compound; symmetry; system; method; remark; result; expt.
InGaSSe; P-6m2; -3% uniaxial strain along [1-100]; PBE+D3(BJ); -; "lattice constant a 3.730 Å; lattice constant c 16.21 Å; density 4.930 g/cm³; mean distance to the nearest neighbour 2.488 Å; shortest distance from In to its first shell of neighbours 2.602 Å; longest distance from In to its first shell of neighbours 2.776 Å"; -
Cd7Si; P4/mmm; -0.5% [001] uniaxial strain; DFT-PBEsol; doubtful: the k-mesh, or the interpolation on it, may be too coarse; "lattice constant a 4.331 Å; lattice constant c 8.715 Å; mean distance to the nearest neighbour 3.052 Å; shortest distance from Si to its first shell of neighbours 3.049 Å; longest distance from Si to its first shell of neighbours 3.063 Å"; -
NbV3O8; Cm; non-spin-polarized; DFT-PBEsol; -; "lattice constant a 12.14 Å; lattice constant b 3.729 Å; lattice constant c 6.423 Å; density 4.526 g/cm³; mean distance to the nearest neighbour 1.829 Å"; -
InAlPSb; R3m; -; DFT-r2SCAN; -; "lattice constant a 4.277 Å; lattice constant c 20.82 Å; density 4.449 g/cm³; mean distance to the nearest neighbour 2.490 Å; shortest distance from P to its first shell of neighbours 2.359 Å; longest distance from P to its first shell of neighbours 2.601 Å"; -
VNbO4; Cmmm; -; DFT-PBEsol; -; "lattice constant a 6.568 Å; lattice constant b 6.661 Å; lattice constant c 2.954 Å; density 5.341 g/cm³; mean distance to the nearest neighbour 1.972 Å"; -
WMoO6; P2_1; -; DFT-PBEsol; -; "lattice constant a 3.896 Å; lattice constant b 7.483 Å; lattice constant c 7.648 Å; density 5.596 g/cm³; mean distance to the nearest neighbour 1.770 Å; β of the conventional cell 90.07 °"; -
Ti6CN5; C2/m; +1.5% biaxial strain in the (001) plane; DFT-PBE; -; "lattice constant a 9.675 Å; lattice constant b 4.320 Å; lattice constant c 5.992 Å; density 5.170 g/cm³; mean distance to the nearest neighbour 2.121 Å; shortest distance from N to its first shell of neighbours 2.121 Å"; -
AuO2F6; P-1; at 2 GPa; r²SCAN+D3(BJ); doubtful: the cell may not be fully relaxed; "lattice constant a 4.678 Å; lattice constant b 4.820 Å; lattice constant c 4.919 Å"; AuO2F6 (P-1): a = 4.933, b = 4.973, c = 5.006 Å (diffraction, on the paper's own axes)
MgCo6Ga6; P6/mmm; -; DFT-PBEsol; -; "lattice constant a 4.917 Å; lattice constant c 7.938 Å; density 7.954 g/cm³; mean distance to the nearest neighbour 2.463 Å"; -
AlBN2; P3m1; -; DFT-r2SCAN; -; "lattice constant a 2.850 Å; lattice constant c 13.98 Å; density 3.335 g/cm³; mean distance to the nearest neighbour 1.652 Å"; -
La3In4Cl; I4/mcm; -; DFT-PBEsol; -; "lattice constant a 8.623 Å; lattice constant c 11.64 Å; density 6.993 g/cm³; mean distance to the nearest neighbour 2.977 Å; shortest distance from Cl to its first shell of neighbours 2.910 Å; longest distance from Cl to its first shell of neighbours 3.240 Å"; -
TiSn2S3Se3; P3m1; -1.6% [1-100] uniaxial strain; PBE+D3(BJ); -; "lattice constant a 3.621 Å; lattice constant c 17.64 Å; density 5.077 g/cm³; mean transverse strain 0.425 %"; -
SnSi5C2Ge4; Cm; +0.8% [100] uniaxial strain; DFT-PBE; -; "lattice constant a 16.48 Å; lattice constant b 3.733 Å; lattice constant c 7.523 Å; density 4.229 g/cm³; mean distance to the nearest neighbour 2.152 Å; shortest distance from C to its first shell of neighbours 1.915 Å"; -
EuReBC; Pmmn; -; PBE+U; -; "lattice constant a 3.464 Å; lattice constant b 11.08 Å; lattice constant c 6.004 Å"; -
CdSiN2; P3m1; at 10 GPa; DFT-PBE; -; "lattice constant a 3.070 Å; lattice constant c 5.708 Å; density 6.006 g/cm³; mean distance to the nearest neighbour 1.816 Å; mean distance from the Cd site to its 4 nearest neighbours 2.164 Å"; -
Sn3SiGe4; Cm; +1% (001) biaxial strain; DFT-PBE; -; "lattice constant a 15.92 Å; lattice constant b 4.337 Å; lattice constant c 7.389 Å; density 4.965 g/cm³; mean distance to the nearest neighbour 2.554 Å; shortest distance from Sn to its first shell of neighbours 2.618 Å"; -
Bi4O4Cl3Br; Amm2; -3% biaxial strain in the (001) plane; PBE+D3(BJ); -; "lattice constant a 3.796 Å; lattice constant b 7.592 Å; lattice constant c 15.80 Å; density 7.921 g/cm³; mean distance to the nearest neighbour 2.551 Å; shortest distance from Cl to its first shell of neighbours 3.007 Å"; -
ZnSiO3; Imm2; +1.2% uniaxial strain along [100]; DFT-PBEsol; -; "lattice constant a 2.784 Å; lattice constant b 10.83 Å; lattice constant c 5.854 Å; density 5.322 g/cm³; mean distance to the nearest neighbour 1.834 Å; shortest distance from Zn to its first shell of neighbours 1.985 Å"; unstrained ZnSiO3 (ilmenite, R-3): density = 5.253 g/cm³ (X-ray density, powder X-ray diffraction)
KFeF3; P4/mmm; 1.5 GPa; DFT-r2SCAN; -; "lattice constant a 4.051 Å; lattice constant c 4.096 Å; density 3.753 g/cm³; mean distance to the nearest neighbour 2.198 Å; mean distance from the Fe site to its 6 nearest neighbours 2.033 Å"; -
Co2ZrO4; P4_1; -; PBE+U; -; "lattice constant a 6.221 Å; lattice constant c 8.719 Å"; -
BaMnO3; P63mc; -; DFT-PBEsol; -; "lattice constant a 5.641 Å; lattice constant c 4.862 Å; density 5.956 g/cm³; mean distance to the nearest neighbour 2.083 Å; shortest distance from Mn to another atom 1.896 Å"; a = 5.7, c = 4.816 Å (powder X-ray diffraction), density = 6.06 g/cm³ (α, BaNiO3 type, pycnometry)
CoAl4O7; C2/c; -; PBE+U; -; "lattice constant a 12.46 Å; lattice constant b 8.754 Å; lattice constant c 5.343 Å; β of the conventional cell 106.1 °"; -
Hf7ZrN8; P-6m2; -; DFT-PBEsol; -; "lattice constant a 3.125 Å; lattice constant c 21.55 Å; density 13.23 g/cm³; mean distance to the nearest neighbour 2.247 Å; shortest distance from N to its first shell of neighbours 2.240 Å; longest distance from N to its first shell of neighbours 2.273 Å"; -
Li4Ti2SiGeO10; P-4m2; +1.2% (001) biaxial strain; DFT-PBEsol; -; "lattice constant a 6.596 Å; lattice constant c 4.327 Å; density 3.390 g/cm³; mean distance to the nearest neighbour 1.779 Å; shortest distance from Li to its first shell of neighbours 2.040 Å; longest distance from Li to its first shell of neighbours 2.050 Å"; -
Mn2Ag4GaSn; R-3m; -; DFT-PBE; -; "lattice constant a 4.640 Å; lattice constant c 22.79 Å; density 8.553 g/cm³; mean distance to the nearest neighbour 2.764 Å"; -
Mg4PdZn; C2/m; -1% uniaxial strain along [010]; DFT-PBE; -; "lattice constant a 10.70 Å; lattice constant b 3.288 Å; lattice constant c 6.684 Å; density 4.001 g/cm³; mean distance to the nearest neighbour 2.765 Å; shortest distance from Pd to its first shell of neighbours 2.748 Å"; -
Al4PAs3; Pmm2; +2.25% (001) biaxial strain; DFT-r2SCAN; -; "lattice constant a 4.067 Å; lattice constant b 8.138 Å; lattice constant c 5.495 Å; density 3.320 g/cm³; mean distance to the nearest neighbour 2.435 Å; shortest distance from Al to its first shell of neighbours 2.398 Å"; -
TaNbW2S8; Pmm2; +4.5% biaxial strain in the (010) plane; PBE+D3(BJ); -; "lattice constant a 3.377 Å; lattice constant b 11.80 Å; lattice constant c 5.860 Å; density 6.383 g/cm³; mean distance to the nearest neighbour 2.448 Å; shortest distance from Nb to its first shell of neighbours 2.479 Å"; -
Ti5TaAl2C4; P3m1; +1.2% (0001) biaxial strain; DFT-r2SCAN; -; "lattice constant a 3.119 Å; lattice constant c 18.51 Å; density 5.562 g/cm³; mean distance to the nearest neighbour 2.251 Å; shortest distance from Al to its first shell of neighbours 2.877 Å; longest distance from Al to its first shell of neighbours 3.119 Å"; -
Sc2Ge2Te5; P-3m1; -; rev-vdW-DF2; -; "lattice constant a 4.168 Å; lattice constant c 17.06 Å; density 5.649 g/cm³; mean distance to the nearest neighbour 2.916 Å"; -
Li2HfMoO6; R3; +0.8% (0001) biaxial strain; DFT-PBEsol; -; "lattice constant a 5.256 Å; lattice constant c 14.06 Å; density 5.689 g/cm³; mean distance to the nearest neighbour 1.941 Å; shortest distance from O to its first shell of neighbours 1.829 Å; longest distance from O to its first shell of neighbours 2.110 Å"; -
Fe2Ni3; R-3m; -; DFT-PBEsol; -; "lattice constant a 2.467 Å; lattice constant c 30.49 Å; density 8.922 g/cm³; mean distance to the nearest neighbour 2.457 Å; shortest distance from Ni to its first shell of neighbours 2.455 Å; longest distance from Ni to its first shell of neighbours 2.469 Å"; -